silicon carbide (P3m1, no. 156), P replacing Si (site 4 of 5), x_P = 5% | HSE06 hybrid DFT | computed max. energy gap near EF: 2.321 eV | computed energy gap between occupied and unoccupied states: 0.000 eV [experimental value: undoped SiC (6H): band gap = 3.0 eV (indirect, approximate)]
CsCl-type AgSc | DFT (PBEsol) | length of lattice vector a: 3.385 Å | ρ_calc: 6.544 g/cm^3 | mean nearest-neighbor separation: 2.931 Å | min. internuclear distance: 2.931 Å [experimental value: a = 3.412 Å (experimental lattice constant quoted from earlier work)]
MgCd₂ZnTe₃Se (P1, no. 1) | DFT (PBEsol) | volume per atom: 30.6 Å³ per atom
Rb2SnBr2Cl4 (I4/mmm) | HSE06@PBE | computed band gap Eg: 3.08 eV
tetradymite-type Sb2SeTe2 (R-3m), sheet, 1 layer | HSE03 | E_vac − E_CBM: 4.18 eV
Sn₄S₅Se₃ (P3m1, no. 156), Bi replacing Sn (site 4 of 4), x_Bi = 25% | optB88-vdW | computed energy gap between occupied and unoccupied states: 0.000 eV
Mg2CdS3 (Cmc21) | DFT (PBEsol) | ρ_calc: 3.063 g/cm^3 | mean nearest-neighbor separation: 2.456 Å | length of lattice vector a: 12.15 Å | unit-cell edge length b: 7.016 Å | c-axis lattice parameter: 6.543 Å | mean nearest-neighbour (NN) distance of cadmium for a coordination number of 4: 2.529 Å
TaNb₂MoAs₈ (Cm, no. 8) | DFT (PBE) | density of states N(E) averaged over approximately EF ± 0.4 eV: 0.287 states/eV per atom
maldonite (Au₂Bi) | r2SCAN meta-GGA | density of states N(E) averaged over approximately EF ± 0.4 eV: 0.245 states/eV per atom
Fe₂CoNi (Cmcm, no. 63) | DFT (PBE) | magnetic moment per atom: 1.97 Bohr magnetons per atom
Ge2Sc2Se2Te3 (Cm), (010) surface, 8.5 Å film | DFT (PBE) | ionization potential (IP): 4.67 eV
PdCoO₂ delafossite, N replacing O, x_N = 12.5% | WC | density of states N(E) averaged over approximately EF ± 0.4 eV: 0.552 states/eV per atom
NaMoO2 (R-3m), (11-20) surface, 4.2 Å film | DFT (PBEsol) | density of states N(E) averaged over approximately EF ± 0.2 eV: 0.611 states/eV per atom
PtNiGe2 (Pmn21), (100) surface, 5.5 Å film | DFT (PBE) | N(EF): 0.657 states/eV per atom
Zn₆SeTe₅ (100) (C2, no. 5), film 6.4 angstroms in thickness | HSE06@PBE | ionization potential (IP): 5.83 eV
HfZr2Ti2N5 (C2/m), Ta substituting for Zr, 25% Ta | r2SCAN meta-GGA | density of states N(E) averaged over approximately EF ± 0.4 eV: 0.368 states/eV per atom
zinc-blende gallium phosphide (110) (F4̄3m, no. 216), film 9.6 angstroms in thickness | DFT (PBEsol) | E_vac − E_CBM: 4.47 eV [experimental value: electron affinity = 3.45 eV (single crystal, (110) face, cleaved surface, approximate preliminary value, photoemission)]
SnSi3C4 (R3m), neutral C interstitial, 32-atom cell, from the pure elements | SevenNet-0 (machine-learned potential) | E_form: 2.81 eV
Al₂PAs (112̄0) (R3m, no. 160), film 5.9 angstroms in thickness | revTPSS (remark: doubtful: it includes the strain energy of another functional's geometry) | surface energy σ: 0.88 J/m2
TiTaCN (R3m), neutral C interstitial, 28-atom cell | DFT (PBEsol) | density of states N(E) averaged over approximately EF ± 0.4 eV: 0.341 states/eV per atom
SnPtS4 (P2/m), sheet, 2 layers | PET-OMat-S+D3(BJ) (machine-learned potential) | cleavage energy Ecl: 0.44 J/m2
alpha-cristobalite silica (100), film 7.5 angstroms in thickness | HSE06@PBE | ionization potential (IP): 9.40 eV [experimental value: SiO2 (amorphous): ionisation energy = 9.4 eV]
HfZrSnSe6, sheet | optB88-vdW | E_vac − E_CBM: 5.50 eV
Cd₃S₂Se (I4/mmm, no. 139) | r²SCAN+rVV10 (remark: doubtful: the average over energy may be far from the value at the Fermi level itself, and can even change the other way) | density of states N(E) averaged over approximately EF ± 0.4 eV: 0.041 states/eV per atom
D03 triiron silicide | DFT (PBEsol) | length of lattice vector a: 5.556 Å | ρ_calc: 7.575 g/cm^3 | mean nearest-neighbor separation: 2.406 Å | min. internuclear distance: 2.406 Å [experimental value: a = 5.67 Å (gupeiite), density = 7.191 g/cm³ (single crystal, 293 K)]
BaSrHfTiO6 (P4/nmm) | r2SCAN meta-GGA | ΔHf: -3.51 eV per atom
KY₂CuS₄ (Cmcm, no. 63), Pd replacing Cu, on 1 of 4 sublattice sites | DFT (PBEsol) | ΔE_sub: 0.73 eV
GeSc₂Se₂Te₂ (100) (Imm2, no. 44), film 5.6 angstroms in thickness | DFT (PBEsol) | E_vac − E_CBM: 4.18 eV
nickel monosilicide, (001) slab, ca. 8 Å thick | r2SCAN meta-GGA | workfunction: 4.59 eV
Mo₃Se₂S₄ (P1, no. 1), two-dimensional crystal, 2 monolayers | HSE06@PBE | computed band gap Eg: 1.69 eV
AlIn₂Ga₃As₆ (101̄0) (P31m, no. 157), film 6.1 angstroms in thickness | PET-MAD-S 1.6 (machine-learned potential) | surface energy σ: 0.60 J/m2
Ge4Si3 (Cm) | HSE06@PBE | computed max. energy gap near EF: 1.058 eV | computed energy gap between occupied and unoccupied states: 1.058 eV